Computed values

Experiment gives MgCl2 (R-3m) a band gap of 7.5 eV (estimated from Cl K X-ray emission and absorption spectra).
Task: estimate the GW (G0W0 from r2SCAN) result for β-anhydrous magnesium chloride.
Answer: computed smallest direct gap 8.74 eV, VBM quasiparticle weight Z 0.82 and Z factor at the conduction band edge 0.86

Q: What does DFT-r2SCAN give for TiMoPd6 (space group Pmm2)?
A: The bulk modulus is 210 GPa.